Simulation summary

orthorhombic TaVW2 (Pmmm), keeping the TaTiW2 lattice / PBEsol / average DOS within approximately ±0.2 eV of the Fermi level: 0.921 states/eV per atom / avg. Fermi velocity v_F: 4.938 10⁵ m/s
InSe, nanosheet, in-plane uniaxial ε = +1.2%, ⊥ shortest lattice translation / PBE / total energy per atom referenced to zero strain: 0.536 meV per atom / uniaxial membrane stress (negative in compression): 0.557 N/m
monoclinic S4Se4Sn3Ti (Cm) / PET-OMAD-S (machine-learned potential) / mean atomic volume: 23.7 Å3/atom
orthorhombic HfO8TaTi2 (Pmmm), under biaxial strain of +1% in the (001) plane / r2SCAN / maximum local spin moment: 0.494 μ_B / average of the two in-plane principal stresses (tension taken as positive): 5.598 GPa
WC-type ZrS (P-6m2) / PBEsol / C44: 145.2 GPa / Poisson's ratio ν_H in the Hill approximation: 0.245 / longitudinal sound velocity v_l (polycrystalline): 6.879 km/s / polycrystalline shear wave velocity: 3.997 km/s / Debye temperature (elastic): 510.6 K
orthorhombic GeSc2Se2Te2 (Imm2), -1% axial strain in the [001] direction / PBE / calculated direct gap E_g,dir: 0.506 eV
cubic ordered Al0.75In0.25 (Pm-3m), under biaxial strain of +1.5% in the (111) plane, other dimensions fixed / MACE-MPA-0 (machine-learned potential) / softest optical mode frequency at q = 0 (negative if unstable): 86.93 cm⁻¹
Zn2SSe (P3m1), -4.5% biaxial strain in the (0001) plane / PBEsol / m_e*: 0.13 m₀
rhombohedral C5Ta2Ti2V (R-3m) / PBE / average DOS within approximately ±0.2 eV of the Fermi level: 0.342 states/eV per atom
orthorhombic ordered Ga0.25Al0.75N (Pmc2_1), Pmc21 chemical order, 33% hetero-pairs / PBE / relative energy taking the Pmc21 atomic ordering with 42% unlike-species pairs as zero: 0.602 meV per atom
cubic LiPd2Zn (Fm-3m) / PBE (remark: doubtful: differences from other cells or methods may come from unequal k-meshes, smearings or other settings; without LO-TO splitting) / highest optical phonon frequency at Γ: 384 cm⁻¹
Pt2CoNiSi4 (Pm) / r2SCAN / average DOS within approximately ±0.2 eV of the Fermi level: 0.270 states/eV per atom
spinel Al2MgS4, under biaxial strain of +1% in the (001) plane / MACE-MPA-0 (machine-learned potential) / mean atomic volume: 19.3 Å3/atom [experiment: unstrained Al2MgS4 (Pnma): volume 19.10 Å³/atom (diffraction)]
In6AlP3Sb4 (R3m), at 1.5 GPa / PBEsol / a-axis lattice constant: 4.337 Å / length of lattice vector c: 74.60 Å / mass density: 5.311 g/cm³ / mean nearest-neighbour distance: 2.605 Å / d_min(P–first shell): 2.519 Å / longest P–X distance (X = first-shell neighbor): 2.606 Å
hexagonal ordered WS1.5Se0.5 (P-6m2), P-6m2 chemical order, 20% hetero-pairs / r2SCAN+D3(BJ) / relative energy taking the P-3m1 atomic ordering with 20% unlike-species pairs as zero: 0.000 meV per atom
alpha-Cl9Cs3Sb2 (P321) / r2SCAN (remark: doubtful: it includes the strain energy of another functional's geometry) / heat of formation: -1.64 eV/atom
hexagonal ordered Ba0.5Sr0.5MnO3 (P-6m2), +2.4% axial strain in the [1-100] direction / r2SCAN (remark: not the ground state) / maximum local spin moment: 2.808 μ_B / total energy per atom referenced to zero strain: 2.933 meV per atom / tension-positive uniaxial stress: 3.142 GPa
rhombohedral AlO3V (R32), +2% axial strain in the [11-20] direction / revPBE / net spin moment: 0.40 μ_B/atom
body-centered tetragonal OZn, +2% axial strain in the [001] direction / RPBE / softest optical mode frequency at q = 0 (negative if unstable): 34.98 cm⁻¹
monoclinic Cu3PtSn4 (P2/m) / PET-OMAD-S (machine-learned potential) (remark: without LO-TO splitting) / highest optical phonon frequency at Γ: 250 cm⁻¹
tetragonal CdFeO4Sr2 (I4/mmm), under biaxial strain of -0.8% in the (100) plane / BLYP / average DOS within approximately ±0.2 eV of the Fermi level: 0.550 states/eV per atom / spin polarisation near the Fermi level: -71.22 % / maximum local spin moment: 2.520 μ_B
trigonal MoO9TeW (P-3m1), P-3m1 chemical order, 0% hetero-pairs / PBEsol / heat of formation: -1.65 eV/atom
orthorhombic Ag2AuIn3 (Amm2), +2% [100] uniaxial strain, lateral dimensions fixed / LDA / mean nearest-neighbour distance: 2.878 Å / d_min(Au–first shell): 2.864 Å / longest Au–X distance (X = first-shell neighbor): 3.277 Å
tetragonal AlLaO3 (I4/mcm) / PBE / a-axis lattice constant: 5.396 Å / length of lattice vector c: 7.684 Å / mass density: 6.349 g/cm³ / mean nearest-neighbour distance: 2.045 Å / d_min(O–first shell): 1.921 Å / longest O–X distance (X = first-shell neighbor): 1.924 Å [experiment: AlLaO3 (perovskite, R-3c): density 6.532 g/cm³ (from unit-cell volume)]